First-principles data

At the G0W0 from r2SCAN, before the exciton level, In2O(PO4) [P-1] shows a calculated E_g (G0W0, no excitonic correction) of 4.06 eV.
According to derived from r2SCAN and from the RPA on formation and cohesion (on r2SCAN's orbitals), ordered Zr0.5Ti0.5W2 [F-43m] has an absolute deviation of the functional's formation energy E_f from the RPA value of 0.038 eV per atom.
At the r2SCAN+rVV10 level, AcP [P63/mmc] shows a formation energy of -1.49 eV per atom.
According to DFT (r2SCAN), NdFeRu [Imma] has a bulk modulus K of 121 GPa.
At the DFT (r2SCAN) level, Ba3Sc2F12 [P4/mbm] shows a bulk modulus K of 67 GPa.
At the r2SCAN+rVV10 level, Mg2CdZn2Te5 [I-4m2] shows a net magnetic moment μ of 0.00 Bohr magnetons per atom.
According to r2SCAN+rVV10, RbKS [F-43m] has an average volume per atom of 35.8 Å³ per atom.
According to hybrid DFT (HSE06), NaGa5O8 [Cm] has a calculated VBM–CBM gap of 4.26 eV.
At the r2SCAN+rVV10 level, ordered CdTe0.875S0.125 [F-43m] shows a bulk modulus K of 44 GPa.
At the DFT (r2SCAN) level, CuNbO3F [P-1] shows an average volume per atom of 12.5 Å³ per atom. When it is measured, the volume is 12.44 Å³/atom (diffraction).
At the DFT (r2SCAN) level, Sc2Tc3Fe [P63/mmc] shows a site magnetic moment (max.) of 2.69 μB, a saturation magnetic polarisation J_s of 0.00 T, a magnitude of the spin polarisation of the Fermi-level density of states of 0.00 % and an energy of the lowest non-ferromagnetic order relative to the ferromagnetic state of -19 meV per magnetic atom.
According to DFT (r2SCAN), CaAl12O19 [P63/mmc] has an average volume per atom of 9.1 Å³ per atom.